formula, space group, method, bulk modulus [GPa], observed
NbRu3Ge2, P4/mmm, r2SCAN, 243, -
MnGa12, Im-3m, r2SCAN, 67, -
body-centered cubic Sr, -, r2SCAN, 12, Sr (Fm-3m): bulk modulus 12.4 GPa (quoted experiment)
Sc4AsTe2Se, P2/m, r2SCAN, 76, -
Ni3IrGe4, Pm, r2SCAN, 160, -
HfTi5Fe6, Cmmm, r2SCAN, 200, -
BaSrGeO4, P212121, r2SCAN, 79, -
TiNb5Pt2, P-4m2, r2SCAN, 211, -
Mo4Cr3, I4/mmm, r2SCAN, 181, -
Ba3Ga2Sn4, C2/m, r2SCAN, 38, -
SrIn2, P63/mmc, r2SCAN, 40, -
Sc3Ru3Ga2B, P-62m, r2SCAN, 152, -